DFT results

Calculations on BaLuCuS2Se (space group Cmcm) with BLYP (remark: doubtful: it includes the strain energy of another functional's geometry) yield an energy of formation of -1.8 eV per atom.

Calculations on ZrRuFeSi (zirconium ruthenium iron silicide) (space group F4̄3m, #216) with B1WC yield a volume of 14 Å³ per atom.

Calculations on C₄H₆O₂Se₂ (space group P1̄, #2) with r2SCAN0 yield a calculated band gap of 3.7 eV.

Calculations on C₄H₁₀S (space group P1, #1) with DD-r2SCANH yield a calculated band gap of 7.3 eV.

Calculations on TaSnSSe₃ (space group P3m1, #156) with BEEF-vdW (remark: doubtful: it includes the strain energy of another functional's geometry) yield an energy of formation of -0.5 eV per atom.

With DFT-HSE06, we obtain for Ca₄Sb₂S (space group I4̄2d, #122) (+0.5% biaxial strain in the (001) plane) a calculated smallest direct gap of 1.774 eV, an energy relative to the unstrained cell of 0.389 meV/atom and a mean in-plane stress, positive in tension of 0.493 GPa.

With RS-DDH, we obtain for N (space group R3̄c, #167) (at 1 GPa) a calculated smallest direct gap of 13.09 eV. As measured, N2 (Pa-3) has an optical gap of 8.5 eV (film, 6 K, VUV absorption).

With DFT-r2SCAN, we obtain for Sc2GeSe4 (space group P1) (P1 order with 61% unlike pairs) an energy of formation of -1.4 eV per atom.

Calculations on Hf₃TaS₂Te₅Se (space group Pm, #6) (+1.5% biaxial strain in the (010) plane) with DFT (LDA) yield a density of states within about 0.4 eV of the Fermi level of 0.410 states/eV per atom.

With DFT (LDA), we obtain for intermetallic W₂RuCu (space group P4/mmm, #123) a volume of 14 Å³ per atom.

With PET-OMat-S (machine-learned potential), we obtain for Li₂CoCrO₄ (lithium cobalt chromium oxide) (space group C2/m, #12) (+1.5% uniaxial strain along [001]) a volume of 9 Å³ per atom.

Calculations on SrLu2HfO6 (space group R-3) with DFT-PBEsol yield an energy of formation of -3.4 eV per atom.

Calculations on InAl₃P₄ (indium aluminum phosphide) (space group P3m1, #156) with rev-vdW-DF2 yield a volume of 22 Å³ per atom.

Calculations on V₂InO₆ (vanadium indium oxide) (space group C2/m, #12) with PBEsol+DMFT yield a largest lasting moment of a d shell in the paramagnet of 0.419 μB, a largest instantaneous moment of a d shell of 1.492 μB and a mass enhancement of the quasiparticles of 1.647.

With DFT-HSE06, we obtain for Re₂MoTe₆ (rhenium molybdenum telluride) (space group P6̄m2, #187) a calculated band gap of 0.0 eV.

Calculations on Br₃F (space group Cmc2₁, #36) with r2SCAN+D3(BJ) yield a volume of 27 Å³ per atom.

With DFT-r2SCAN, we obtain for RbBaP (rubidium barium phosphide) (space group F4̄3m, #216) an energy of formation of -0.8 eV per atom.

Calculations on Rh₄Cu₂In₂BC (space group I4/mmm, #139) (+4.5% shear strain between [110] and [001]) with HSE12 yield a calculated band gap of 0.0 eV.

Calculations on CdI2-type HfTe₂ with r2SCAN+rVV10 yield a density of states within about 0.2 eV of the Fermi level of 0.158 states/eV per atom and a mean Fermi velocity of 3.653 10⁵ m/s.

With HSE06+D3(BJ), we obtain for C₄H₁₀Se (space group P2₁, #4) (at 1 GPa) a mean electron mass of 1.00 electron masses.

Calculations on PbTiO₃ (lead titanium oxide) (space group Amm2, #38) with MS2 yield a calculated band gap of 1.9 eV.

Calculations on intermetallic Li₈Hg (space group I4/mmm, #139) with PET-OMat-S (machine-learned potential) yield an energy of formation of -0.1 eV per atom.

With DFT-PBEsol, we obtain for CsRb₃P₂Br₁₀ (space group Pmm2, #25) (at 0.5 GPa) (remark: doubtful) a mean electron mass of 0.59 electron masses.

With AM05, we obtain for Cr₂NbWN₄ (chromium niobium tungsten nitride) (space group P3m1, #156) (+0.8% biaxial strain in the (0001) plane) a density of states within about 0.2 eV of the Fermi level of 0.416 states/eV per atom.